Simulation summary

Experimentally, Ta2O5 (Pmmm) has a volume of 12.73 Å³/atom (diffraction). SevenNet-0+D3(BJ) (machine-learned potential) gives Ta₂O₅ in Pbam (remark: doubtful: it relaxed to a cell whose proportions differ from the given one's by over 8%) a mean atomic volume of 16.7 Å³/atom.
PBE gives a neutral vacancy on the Se sublattice (VSe) (site 2 of 4) in WSSe in Pm (24-atom cell, from the pure elements) (remark: doubtful: it includes the strain energy of another functional's geometry) an energy of formation of 2.76 eV.
HSE06@PBE predicts that the (11-20) surface of LuYO3 in P3m1 (3.6 Å film) has an ionization potential (IP) of 6.02 eV.
AM05 gives the (311) face of body-centered cubic Sr (5.1 Å film) (remark: doubtful) a DOS near EF (about ±0.2 eV) of 0.671 states/eV per atom.